First-principles data

Calculations on Rh2S3 (R-3) with r2SCAN yield a mean atomic volume of 17.4 Å³/atom. Experiment gives Rh2S3 (Pbcn) a volume of 15.54 Å³/atom (diffraction).
Calculations on rhombohedral Cr2S3 with r2SCAN yield a crystal density of 3.86 g/cm^3, a decomposition energy (negative if stable) of -52 meV per atom and a cohesion energy of 4.21 eV atom⁻¹. In experiments on it, the density is 3.77 g/cm³ (rhombohedral). In experiments on Cr2S3 (phase not stated), the cohesive energy is 4.05 eV per atom (heats of formation).
Calculations on TaCuSi (210) (Pnma, #62) with r2SCAN yield a specific surface energy of 2.02 J m⁻².
Calculations on BiNbReO6 (Pc, #7) (transition: Néel) with HSE06 fit to orders, Monte Carlo yield a Néel temperature from HSE06 energy mapping of 210 K.